Ca2Pd4Al3 [Cmce] by r2SCAN → bulk modulus B<sub>0</sub> 100 GPa
Lu<sub>7</sub>Bi<sub>8</sub>ZrO<sub>32</sub>(110) [I222, No. 23] by r2SCAN → surface energy 1.08 J/m2
Pb2SiO6 [C2/c] by r2SCAN → hole polaron level depth (ε<sub>pol</sub> − E<sub>VBM</sub>) 1.21 eV, E<sub>ST</sub>(h⁺) 0.482 eV
Tm<sub>3</sub>Co<sub>2</sub>Si<sub>3</sub> [Cmcm, No. 63] by r2SCAN → density ρ 8.48 g cm⁻³, decomposition energy (negative if stable) -1 meV/atom, density of states at the Fermi energy 0.34 per eV per atom
Fe<sub>3</sub>Co<sub>4</sub>Al(100) [P4/mmm, No. 123] by RPBE (remark: on the FeCo side of (100), next to Co and Fe) → RPBE energy of H<sub>2</sub>O fragments coadsorbed on neighboring sites -0.69 eV
Sr3SiO [Pnma] by evGW0 → calculated bandgap 1.00 eV [experiment: optical gap = 0.84 eV (from a Tauc plot for a direct gap, at room temperature, by diffuse reflectance, on a pressed powder)]
Zr<sub>3</sub>C<sub>2</sub> [R-3m, No. 166], interstitial H atom by r2SCAN → binding energy (BE) of one additional H atom 1.27 eV, excess volume of the cell with one added H atom over the pristine cell 0.1 Å3, Δμ<sub>tot</sub> of the cell upon incorporation of a single H atom 3.4 μB
Sm2C2Te [C2/m], (111) surface by r2SCAN → workfunction 2.98 eV
CuTaO3 [Cmcm] by HSE06 → calculated bandgap 2.02 eV [experiment: CuTaO3 (R-3c): band gap = 2.23 eV (powder, diffuse reflectance)]
GdBiTe<sub>3</sub> [R3m, No. 160] by HSE06 → calculated smallest direct band-gap energy E<sub>g</sub>,dir 1.39 eV
Sr<sub>3</sub>(BO<sub>3</sub>)<sub>2</sub>(101) [Pnnm, No. 58] by r2SCAN → surface energy 0.78 J/m2
Sc<sub>5</sub>ZrN<sub>4</sub> [P-3m1, No. 164] by r2SCAN → cell volume per atom 14.3 A^3/atom